AgBiPCl (R3m) was studied in r2SCAN+D4 (remark: doubtful: it includes the strain energy of another functional's geometry), where its ΔE$_{f}$ equals -0.29 eV/atom. rutile SnO$_{2}$ was studied in DFT-PBE, where its ΔE$_{f}$ equals -1.61 eV/atom. Measurements on it find a formation enthalpy of -138.8 kcal/mol (rutile). Ta$_{3}$WN$_{4}$ (P$\bar{6}$m2) was studied in DFT (LDA) (remark: doubtful: it includes the strain energy of another functional's geometry), where its ΔE$_{f}$ equals -1.31 eV/atom. Within PET-OMAD-S (machine-learned potential), Pd$_{4}$SeS$_{7}$ (R3) is found to have a ΔE$_{f}$ of -0.30 eV/atom. LaSi$_{2}$NbO$_{8}$ (I$\bar{4}$m2) was studied in WC (remark: doubtful: it includes the strain energy of another functional's geometry), where its ΔE$_{f}$ equals -2.81 eV/atom. Within PET-OMat-S (machine-learned potential), Cs4Sb3AsP2 (Cm) is found to have a ΔE$_{f}$ of -0.38 eV/atom. InGa$_{3}$AsPSb$_{2}$ (Cm) was studied in DFT-PBEsol, where its ΔE$_{f}$ equals -0.17 eV/atom. TiTaSi4 (F222) was studied in DFT-PBE, where its ΔE$_{f}$ equals -0.52 eV/atom. AlInN$_{2}$ (Cm) was studied in MACE-MPA-0 (machine-learned potential), where its ΔE$_{f}$ equals -0.69 eV/atom. Within DFT-PBEsol, Fe$_{6}$Sn$_{2}$GeSi$_{3}$ (P$\bar{6}$m2) is found to have a ΔE$_{f}$ of -0.27 eV/atom. Mn$_{2}$AuAl (Pmmm) was studied in DFT-PBEsol, where its ΔE$_{f}$ equals -0.05 eV/atom. Within vdW-DF, LaYNb$_{2}$O$_{8}$ (C2) (remark: doubtful: it includes the strain energy of another functional's geometry) is found to have a ΔE$_{f}$ of -3.34 eV/atom. rock-salt LiCl was studied in optB88-vdW, where its ΔE$_{f}$ equals -2.15 eV/atom. In the lab, it shows a formation enthalpy of -409 kJ/mol (298 K, thermochemical tables). Within DFT-PBE, In$_{2}$Al$_{5}$GaN$_{2}$As$_{6}$ (Cm) is found to have a ΔE$_{f}$ of -0.36 eV/atom. Within DFT-PBE, a 2D slab of Hf$_{2}$ZrSn$_{3}$Se$_{12}$ is found to have a ΔE$_{f}$ of -0.79 eV/atom. Within DFT-PBEsol, a 2D slab of HfZrSn$_{2}$Se$_{8}$ is found to have a ΔE$_{f}$ of -0.77 eV/atom. orthorhombic FeB$_{4}$ was studied in DFT-PBEsol, where its ΔE$_{f}$ equals -0.22 eV/atom. Within DFT-r2SCAN, ZrTiNb$_{2}$B$_{8}$ (Cmmm) is found to have a ΔE$_{f}$ of -0.92 eV/atom. TaWS$_{2}$Te$_{2}$ (Cm) was studied in r2SCAN+D3(BJ), where its ΔE$_{f}$ equals -0.63 eV/atom. PbAs$_{2}$O$_{6}$ (P$\bar{3}$1m) was studied in DFT (LDA), where its ΔE$_{f}$ equals -1.44 eV/atom. Pb2TiVO6 (P4/mmm) was studied in WC (remark: doubtful: it includes the strain energy of another functional's geometry), where its ΔE$_{f}$ equals -2.15 eV/atom. Sr$_{2}$MgB$_{2}$S$_{6}$ (C2/m) was studied in DFT-PBE (remark: doubtful: it includes the strain energy of another functional's geometry), where its ΔE$_{f}$ equals -1.30 eV/atom. Co$_{6}$Ni$_{2}$Si$_{3}$Ge (Pm) was studied in DFT-PBEsol, where its ΔE$_{f}$ equals -0.48 eV/atom. CsCl-type LiAg (Pm$\bar{3}$m) was studied in DFT-PBEsol, where its ΔE$_{f}$ equals -0.19 eV/atom. Zn4SiGe3N8 (P1) was studied in PBE+D3(BJ) (remark: doubtful: it includes the strain energy of another functional's geometry), where its ΔE$_{f}$ equals -0.42 eV/atom. In$_{2}$TeSe (P3m1) was studied in DFT (LDA) (remark: doubtful: it includes the strain energy of another functional's geometry), where its ΔE$_{f}$ equals -0.35 eV/atom. Within DFT (LDA), NiAg$_{3}$In$_{8}$ (P422) (remark: doubtful: it includes the strain energy of another functional's geometry) is found to have a ΔE$_{f}$ of -0.01 eV/atom. Within DFT-r2SCAN, Pt$_{2}$SSe$_{2}$Te (Cm) (remark: doubtful: it includes the strain energy of another functional's geometry) is found to have a ΔE$_{f}$ of -0.40 eV/atom. Within DFT-PBEsol, RhAl$_{3}$ (Pm$\bar{3}$m) is found to have a ΔE$_{f}$ of -0.49 eV/atom. Within PBE+D3(BJ), Na4MgTe2BrCl (I4mm) is found to have a ΔE$_{f}$ of -1.23 eV/atom. Zr$_{2}$GeSiO$_{8}$ (I$\bar{4}$) was studied in DFT-PBEsol, where its ΔE$_{f}$ equals -2.95 eV/atom. Within SevenNet-0 (machine-learned potential), CoNiSi4 (R-3m) is found to have a ΔE$_{f}$ of -0.44 eV/atom.